Within r²SCAN, monoclinic lithium titanium oxide Li2Ti3O6 (space group C2, no. 5) is found to have a ΔE_f of -2.99 eV/atom.

Within r²SCAN, orthorhombic lithium scandium titanium oxide LiScTiO4 (space group Pmc2_1, no. 26) is found to have a ΔE_f of -3.28 eV/atom.

SrMgSiS4 (space group I-4) was studied in HSEsol, where its ΔE_f equals -1.48 eV/atom.

Measurements on LaOCl (P4/nmm) find a formation enthalpy of -1014 kJ/mol (powder, average of published experimental values). Within vdW-DF3-opt2, tetragonal LaOCl is found to have a ΔE_f of -3.42 eV/atom.

Measurements on CaTiO3 (perovskite, Pnma) find a formation enthalpy of -1658.5 kJ/mol (298 K). Within r2SCANh, cubic CaTiO3 (space group Pm-3m, no. 221) is found to have a ΔE_f of -3.41 eV/atom.

tetragonal Zr-Ti-Sn compound ZrTi2Sn (space group P4_2/mmc, no. 131) (ISPIN = 1) was studied in r²SCAN, where its ΔE_f equals -0.29 eV/atom.

Mg2NiGa (space group Fm-3m) was studied in r²SCAN, where its ΔE_f equals -0.09 eV/atom.

Within r²SCAN, monoclinic Cu2Cr2O7Cl2 (space group C2, no. 5) is found to have a ΔE_f of -1.33 eV/atom.